crystal & space group & system & theory & remark & result & expt. \\
\hline
antiperovskite Mn$_{4}$N & - & point defect Ag$_{Mn}$ (12-fold site), site fraction 1/32 & DFT (PBEsol) & doubtful: the result may have an error that comes from the set-up or the analysis & spin polarisation of the electronic states near the Fermi level -27.88 %; total spin magnetic moment of the cell 2.296 μB & - \\
Hf2 S3 Te1 & Pm & ultrathin sheet, 2 monolayers & r2SCAN+rVV10 & doubtful & E$_{vac}$ − E$_{VBM}$ 5.13 eV & - \\
Rh5 Ru4 & I4/mmm & - & optB88-vdW & - & D(E) averaged from about 0.2 eV below to about 0.2 eV above E$_{F}$ 0.942 states/eV per atom & - \\
Ir1 Mg1 Ni1 Sc1 & F-43m & point defect Au$_{Ir}$, site fraction 1/8 & DFT (PBEsol) & - & D(E) averaged from about 0.4 eV below to about 0.4 eV above E$_{F}$ 0.469 states/eV per atom & - \\
TiMoGe4 & F222 & (110) surface, 8.5 Å film & DFT (r2SCAN) & - & D(E) averaged from about 0.2 eV below to about 0.2 eV above E$_{F}$ 0.455 states/eV per atom & - \\
Zr3FeAl3Si2 & P-62m & - & DFT (PBEsol) & - & V/N 16.2 Å3/atom & - \\
Ba1 Cu1 Mg1 Se3 & Cmcm & - & DFT (r2SCAN) & - & D(E) averaged from about 0.4 eV below to about 0.4 eV above E$_{F}$ 0.641 states/eV per atom & - \\
NaAg2Cl3 & I4/mmm & (001) surface, 16.4 Å film & HISS & - & CBM depth below vacuum 3.44 eV & - \\
Ga1 Ti2 & I4/mmm & point defect Al$_{Ga}$, site fraction 1/9 & DFT (PBEsol) & - & D(E) averaged from about 0.4 eV below to about 0.4 eV above E$_{F}$ 0.854 states/eV per atom & - \\
Au1 La2 Pt2 & P4/mbm & neutral point defect V$_{La}$, 30 atoms per supercell, pure elements as reference & PET-OMat-S (machine-learned potential) & - & formation energy E$_{f}$ 3.57 eV & - \\
Nb3 Rh1 & Pm-3n & point defect Zr$_{Nb}$, site fraction 1/24 & DFT (r2SCAN) & - & substitutional energy -0.03 eV & - \\
K2 O7 W2 & P2$_{1}$/c & (010) slab, film 13.7 angstroms in thickness & DFT (r2SCAN) & - & CBM depth below vacuum 3.13 eV & - \\
Ag1 Cs1 P1 Se3 & P2$_{1}$/c & - & N12-SX & - & calculated largest energy gap near the Fermi level 2.532 eV; calculated E$_{LUMO}$ − E$_{HOMO}$ 2.532 eV & band gap 2.55 eV (powder, 295 K, diffuse reflectance) \\
LaCu3Ge2 & P63/mmc & (10-10) surface, 3.5 Å film & DFT (PBEsol) & - & WF 3.85 eV & - \\
LaRu2GeSi & I4mm & - & DFT (r2SCAN) & - & D(E) averaged from about 0.2 eV below to about 0.2 eV above E$_{F}$ 0.400 states/eV per atom & - \\
Ca2MgRh2 & P4/mbm & (100) surface, 10.4 Å film & DFT (LDA) & doubtful: it includes the strain energy of another functional's geometry & surface energy per unit area 1.32 J m-2 & - \\